Simulation summary

crystal  space group  system  experiment  theory  remark  result
hcp copper  P6$_3$/mmc  +1.5% biaxial strain in the (0001) plane  -  M11-L  -  density of states within about 0.2 eV of the Fermi level 0.282 states/eV per atom; mean Fermi velocity 11.62 10⁵ m/s
WPd$_8$  I4/mmm  -  -  LDA  -  density of states within about 0.2 eV of the Fermi level 0.797 states/eV per atom
Rb$_2$KAs  P6$_3$/mmc  +1% biaxial strain in the (0001) plane  -  LDA  -  density of states within about 0.2 eV of the Fermi level 0.806 states/eV per atom
FeRhAu  P4/nmm  -  -  SCAN+rVV10  -  density of states within about 0.2 eV of the Fermi level 0.975 states/eV per atom; spin polarisation near the Fermi level -16.50 %; largest spin moment on one atom 3.169 μB
ScPtAuCu  Pmmm  -  -  rMS-RPBEl  -  density of states within about 0.2 eV of the Fermi level 0.555 states/eV per atom; mean Fermi velocity 4.442 10⁵ m/s
Li$_3$ScBi$_2$  P$\bar{3}$m1  -  -  PBEsol  -  density of states within about 0.2 eV of the Fermi level 0.167 states/eV per atom
cubic perovskite SrNbO$_3$  -  +0.8% biaxial strain in the (111) plane  -  PBEsol  -  density of states within about 0.2 eV of the Fermi level 0.237 states/eV per atom; energy relative to the unstrained cell 1.215 meV/atom; mean in-plane stress, positive in tension 2.037 GPa
Cu$_2$CoAl$_4$  P4/mmm  -  -  MS1  -  density of states within about 0.2 eV of the Fermi level 0.403 states/eV per atom
LaAu$_2$ZnPb  P4/nmm  -  -  PBEsol  -  density of states within about 0.2 eV of the Fermi level 0.304 states/eV per atom
D022 Pd$_3$In  -  +3.6% shear strain between [100] and [001]  -  r2SCAN  -  density of states within about 0.2 eV of the Fermi level 0.381 states/eV per atom; mean Fermi velocity 6.818 10⁵ m/s; energy relative to the unstrained cell 5.232 meV/atom; shear stress 2.888 GPa
Y6LuGaO  F-43m  -  -  LAK  -  density of states within about 0.2 eV of the Fermi level 0.516 states/eV per atom
B2 PdCu  Pm$\bar{3}$m  -  -  WC+SOC  -  density of states within about 0.2 eV of the Fermi level 0.965 states/eV per atom; mean Fermi velocity 3.050 10⁵ m/s
ZrMoCN  R3m  -  -  rSCAN  -  density of states within about 0.2 eV of the Fermi level 0.370 states/eV per atom; mean Fermi velocity 5.005 10⁵ m/s
platinum monogermanide (PtGe)  P6$_3$/mmc  -  -  PBEsol  -  density of states within about 0.2 eV of the Fermi level 0.437 states/eV per atom; mean Fermi velocity 7.808 10⁵ m/s; shear modulus (Hill average) 48.06 GPa; Young's modulus (Hill average) 131.8 GPa; elastic constant C11 206.3 GPa; elastic constant C12 154.2 GPa
AlB2-type TiB2  P6/mmm  -  shear modulus = 255 GPa (polycrystal, 293 K, evaluated trend of published measurements), Young's modulus = 510 GPa (fiber), C11 = 654.4 GPa (single crystal, 300 K), C12 = 48 GPa (single crystal, dynamic resonance), C13 = 95.25 GPa (single crystal, 300 K)  PBEsol  -  density of states within about 0.2 eV of the Fermi level 0.135 states/eV per atom; shear modulus (Hill average) 270.1 GPa; Young's modulus (Hill average) 605.0 GPa; elastic constant C11 676.0 GPa; elastic constant C12 71.19 GPa; elastic constant C13 110.8 GPa
TiNb2Mo3  Cmmm  -  -  AM05  -  density of states within about 0.2 eV of the Fermi level 1.070 states/eV per atom
Fe$_2$PdMn$_6$  C2/m  -  -  PBEsol  not the ground state; doubtful  density of states within about 0.2 eV of the Fermi level 1.208 states/eV per atom; spin polarisation near the Fermi level 1.90 %; largest spin moment on one atom 1.973 μB
MnNi2Al4  R-3m  on the lattice of MnPt2Al4  -  PBEsol  -  density of states within about 0.2 eV of the Fermi level 0.672 states/eV per atom; spin polarisation near the Fermi level -51.33 %; largest spin moment on one atom 2.498 μB; orbital moment of the most magnetic element 0.018 μB
AuCu$_2$Sn$_4$  R$\bar{3}$m  -  -  r2SCAN  -  density of states within about 0.2 eV of the Fermi level 0.367 states/eV per atom
Nb$_3$C  Cmcm  -  -  r²SCAN+rVV10  -  density of states within about 0.2 eV of the Fermi level 0.447 states/eV per atom
Ag$_2$CuInS$_4$  I$\bar{4}$2m  +1.6% biaxial strain in the (001) plane, other dimensions held  -  r2SCAN  doubtful: the average over energy may be far from the value at the Fermi level itself, and can even change the other way  density of states within about 0.2 eV of the Fermi level 0.733 states/eV per atom
TiMoPd$_4$  C2/m  -  -  AM05  -  density of states within about 0.2 eV of the Fermi level 0.697 states/eV per atom
D022 NbPd3  I4/mmm  -3% biaxial strain in the (110) plane  -  r2SCAN  -  density of states within about 0.2 eV of the Fermi level 0.445 states/eV per atom; mean Fermi velocity 4.718 10⁵ m/s; energy relative to the unstrained cell 35.12 meV/atom; mean in-plane stress, positive in tension -12.44 GPa
Ti2MoPt  P4/mmm  -  -  PBEsol  -  density of states within about 0.2 eV of the Fermi level 0.694 states/eV per atom; mean Fermi velocity 3.323 10⁵ m/s
Au4Zn2Al  I4/mmm  +0.8% biaxial strain in the (001) plane  -  PBEsol  -  density of states within about 0.2 eV of the Fermi level 0.291 states/eV per atom; mean in-plane stress, positive in tension 0.415 GPa
In$_3$Te$_2$  R$\bar{3}$m  at 2 GPa  -  r2SCAN  -  density of states within about 0.2 eV of the Fermi level 0.300 states/eV per atom
SrRuCuZn  R3m  -  -  r2SCAN  -  density of states within about 0.2 eV of the Fermi level 0.491 states/eV per atom; shear modulus (Hill average) 28.51 GPa; Young's modulus (Hill average) 75.22 GPa; elastic constant C11 168.9 GPa; elastic constant C12 77.31 GPa; elastic constant C13 16.60 GPa
MgY$_3$Ga$_2$  P4/mmm  -  -  vdW-DF2  -  density of states within about 0.2 eV of the Fermi level 0.713 states/eV per atom
Hf$_3$TiPt$_6$  Amm2  -0.5% biaxial strain in the (001) plane  -  mBEEF  -  density of states within about 0.2 eV of the Fermi level 0.483 states/eV per atom
Ti$_5$W  P6/mmm  -  -  LDA  -  density of states within about 0.2 eV of the Fermi level 1.135 states/eV per atom
LaAu  P6$_3$/mmc  -  -  BEEF-vdW  -  density of states within about 0.2 eV of the Fermi level 1.064 states/eV per atom; mean Fermi velocity 2.229 10⁵ m/s
Nb4Ni3  P6/mmm  -  -  LDA  -  density of states within about 0.2 eV of the Fermi level 1.030 states/eV per atom